First-principles data

Compound & Symmetry & System & Method & Remark & Result & experiment \\
\hline
ε-TiH2 & I4/mmm & at 2.5 GPa & r²SCAN & - & basal-plane resistivity due to electron-phonon scattering at 300 K 21.32 μΩ-cm; c-axis electron-phonon resistivity at 300 K 19.78 μΩ-cm; total EPC strength λ 0.233; mean free path of electrons at 300 K 8.406 nm & TiH2 (Fm-3m) at ambient pressure: resistivity = 71 μΩ cm (polycrystal, 298 K, AC impedance at 10 Hz) \\
Ta1 Ti1 W2 & #99 & - & r²SCAN & - & basal-plane resistivity due to electron-phonon scattering at 300 K 18.47 μΩ-cm; c-axis electron-phonon resistivity at 300 K 29.48 μΩ-cm; total EPC strength λ 0.822; mean free path of electrons at 300 K 3.522 nm & - \\
AlB2-type VB$_2$ & - & at a pressure of 5 GPa & GGA-PBEsol & - & basal-plane resistivity due to electron-phonon scattering at 300 K 7.825 μΩ-cm; c-axis electron-phonon resistivity at 300 K 5.856 μΩ-cm; total EPC strength λ 0.298; mean free path of electrons at 300 K 10.56 nm & VB2 (P6/mmm) at ambient pressure: resistivity = 13 μΩ cm, resistivity = 13 μΩ cm (295 K, handbook value) \\
Ti2AlC MAX phase & P63/mmc & at 15 GPa & GGA-PBEsol & - & basal-plane resistivity due to electron-phonon scattering at 300 K 7.006 μΩ-cm; c-axis electron-phonon resistivity at 300 K 25.36 μΩ-cm; total EPC strength λ 0.146; mean free path of electrons at 300 K 17.61 nm & Ti2AlC (P63/mmc) at ambient pressure: resistivity = 23 μΩ cm (300 K), resistivity = 36 μΩ cm (295 K) \\
Al1 C2 W1 & #187 & - & r²SCAN & - & basal-plane resistivity due to electron-phonon scattering at 300 K 8.432 μΩ-cm; c-axis electron-phonon resistivity at 300 K 9.553 μΩ-cm; mean free path of electrons at 300 K 16.60 nm & - \\
rock-salt ScS & Fm-3m & +2.4% uniaxial strain along [001] & r²SCAN & doubtful & basal-plane resistivity due to electron-phonon scattering at 300 K 49.36 μΩ-cm; c-axis electron-phonon resistivity at 300 K 69.72 μΩ-cm; total EPC strength λ 1.599; mean free path of electrons at 300 K 1.871 nm & unstrained ScS (Fm-3m): resistivity = 20 μΩ cm (300 K); unstrained ScS (rocksalt, Fm-3m): electron–phonon coupling constant = 0.61 (ceramic, by McMillan's formula, specific heat with McMillan formula) \\
NiSi2 & Fm-3m & -2.25% uniaxial strain along [001] & r²SCAN & - & basal-plane resistivity due to electron-phonon scattering at 300 K 11.16 μΩ-cm; c-axis electron-phonon resistivity at 300 K 12.37 μΩ-cm; total EPC strength λ 0.269; mean free path of electrons at 300 K 14.16 nm & unstrained NiSi2 (Fm-3m): resistivity = 50 μΩ cm (approximate value, silicide formed at 750 C), resistivity = 50 μΩ cm (approximate) \\
Ga3 Pt2 & #164 & - & GGA-PBEsol & - & basal-plane resistivity due to electron-phonon scattering at 300 K 12.91 μΩ-cm; c-axis electron-phonon resistivity at 300 K 26.09 μΩ-cm; total EPC strength λ 0.359; mean free path of electrons at 300 K 11.68 nm & - \\
omega-phase Hf & - & - & GGA-PBEsol & - & basal-plane resistivity due to electron-phonon scattering at 300 K 31.11 μΩ-cm; c-axis electron-phonon resistivity at 300 K 34.96 μΩ-cm; total EPC strength λ 0.452; mean free path of electrons at 300 K 4.611 nm & Hf (P63/mmc): electron–phonon coupling constant = 0.34 (by McMillan's formula, from Tc and Debye temperature, mu* = 0.13); Hf (hexagonal, P63/mmc): resistivity = 32 μΩ cm (single crystal, in the basal plane, 273 K), resistivity = 32.7 μΩ cm (single crystal, along c, 273 K) \\
Ti2CGe MAX phase & P63/mmc & at 9 GPa & GGA-PBEsol & - & basal-plane resistivity due to electron-phonon scattering at 300 K 12.49 μΩ-cm; c-axis electron-phonon resistivity at 300 K 13.55 μΩ-cm; total EPC strength λ 0.264; mean free path of electrons at 300 K 10.90 nm & Ti2CGe (211 MAX phase, P63/mmc) at ambient pressure: resistivity = 30 μΩ cm (300 K) \\
hcp Zn & P63/mmc & - & r²SCAN & - & basal-plane resistivity due to electron-phonon scattering at 300 K 5.797 μΩ-cm; c-axis electron-phonon resistivity at 300 K 6.772 μΩ-cm; total EPC strength λ 0.437; mean free path of electrons at 300 K 16.92 nm & resistivity = 5.89 μΩ cm (single crystal, in the basal plane, 293 K), resistivity = 6.06 μΩ cm (hcp, single crystal, along c, 293 K), electron–phonon coupling constant = 0.38 (hcp) \\
NiAs-type NiTe & P63/mmc & - & r²SCAN & - & basal-plane resistivity due to electron-phonon scattering at 300 K 21.72 μΩ-cm; c-axis electron-phonon resistivity at 300 K 15.57 μΩ-cm; total EPC strength λ 0.526; mean free path of electrons at 300 K 5.372 nm & - \\